At the PET-MAD-S 1.6 (machine-learned potential) level, Li5AgCl6 (C2/m) shows a ΔE_f of -1.8 eV per atom. At the DFT (PBEsol) level, CoAgSn2 (Pmn21) (remark: doubtful: it includes the strain energy of another functional's geometry) shows a ΔE_f of 0.1 eV per atom. At the SevenNet-0 (machine-learned potential) level, monoclinic CdPbSi₂O₇ (C2) shows a ΔE_f of -2.0 eV per atom. According to PET-OMat-S+D3(BJ) (machine-learned potential), cubic Sr₃PCl₃ (Pm-3m) has a ΔE_f of -2.2 eV per atom. At the r2SCAN meta-GGA level, orthorhombic BaSrHf₂O₆ (Cmmm) (remark: doubtful: it includes the strain energy of another functional's geometry) shows a ΔE_f of -3.7 eV per atom. According to rev-vdW-DF2, Al2PCl (P-6m2) has a ΔE_f of -0.3 eV per atom. At the SevenNet-l3i5 (machine-learned potential) level, Ti2Fe4SnC (P4/mmm) (remark: doubtful: it relaxed to a cell whose proportions differ from the given one's by over 8%) shows a ΔE_f of 0.1 eV per atom. According to TPSS, monoclinic Ge₈S₃Se₅ (C2/m) (remark: doubtful: it includes the strain energy of another functional's geometry) has a ΔE_f of -0.2 eV per atom. According to MACE-MPA-0 (machine-learned potential), hexagonal SnMoSe₂Te₂ (P-6m2) (remark: doubtful: it includes the strain energy of another functional's geometry) has a ΔE_f of -0.2 eV per atom. At the PET-OMat-S (machine-learned potential) level, LaYRh6Sn4 (P6/mmm) shows a ΔE_f of -0.6 eV per atom. According to PBE+U, monoclinic SrZnMnF₇ (C2) has a ΔE_f of -3.1 eV per atom. According to DFT (PBEsol), monoclinic TaZr₂TiO₈ (C2/m) has a ΔE_f of -3.2 eV per atom. At the DFT (PBE) level, NiAs-type titanium monoantimonide (started as P63/mmc) shows a ΔE_f of -0.5 eV per atom. In experiments on it, the formation enthalpy is -0.6561 eV/atom (powder, 298 K, high-temperature direct synthesis calorimetry). According to DFT (PBE), monoclinic Mn₄CoNi₃Ge₄ (Pm) has a ΔE_f of -0.2 eV per atom. At the DFT (PBEsol) level, hexagonal BaSb₂ (P6/mmm) shows a ΔE_f of -0.7 eV per atom. At the DFT (PBE) level, monoclinic Ge₂SSe₃ (C2) shows a ΔE_f of -0.3 eV per atom. At the DFT (PBE) level, orthorhombic HfSn₃O₈ (Immm) shows a ΔE_f of -2.1 eV per atom. According to RPBE, monoclinic PtPd₄NiSi₃ (Pm) has a ΔE_f of -0.6 eV per atom. According to DFT (PBEsol), tetragonal Hg₂SSe (P-4m2) has a ΔE_f of -0.2 eV per atom. At the DFT (PBEsol) level, monoclinic Be₃Cd₄SeTe₆ (Cm) shows a ΔE_f of -0.4 eV per atom. According to SevenNet-l3i5 (machine-learned potential), orthorhombic Ti₃VSi₈ (C222) has a ΔE_f of -0.6 eV per atom. According to DFT (PBE), orthorhombic Tb₃Ni₈B₆ (Fmmm) has a ΔE_f of -0.4 eV per atom. At the MACE-MPA-0 (machine-learned potential) level, rhombohedral Zr₂V₃Mn (R-3m) shows a ΔE_f of -0.1 eV per atom. According to DFT (PBE), monoclinic Pr₂Mn₂OsB₅ (C2) has a ΔE_f of -0.4 eV per atom. At the DFT (PBE) level, LuCo4P4 (P42/nmc) shows a ΔE_f of -0.6 eV per atom. At the r2SCAN+rVV10 level, monoclinic Pb₂SiC (Cm) (remark: doubtful: it includes the strain energy of another functional's geometry) shows a ΔE_f of 0.6 eV per atom. At the DFT (PBEsol) level, tetragonal ZrVCoSi₂ (I-4m2) shows a ΔE_f of -0.6 eV per atom. According to DFT (PBEsol), cubic Ru₃Ge (Pm-3m) has a ΔE_f of 0.2 eV per atom. At the AM05 level, rhombohedral Ru₅Ir (R32) (remark: doubtful: it includes the strain energy of another functional's geometry) shows a ΔE_f of 0.0 eV per atom. According to DFT (PBE), trigonal HfZrN₂ (P3m1) (remark: doubtful: it includes the strain energy of another functional's geometry) has a ΔE_f of -1.9 eV per atom. At the PET-MAD-S 1.6 (machine-learned potential) level, trigonal ScInN₂ (P3m1) shows a ΔE_f of -1.0 eV per atom. At the DFT (PBEsol) level, tetragonal La₂NiZrO₆ (P4/mmm) shows a ΔE_f of -2.8 eV per atom.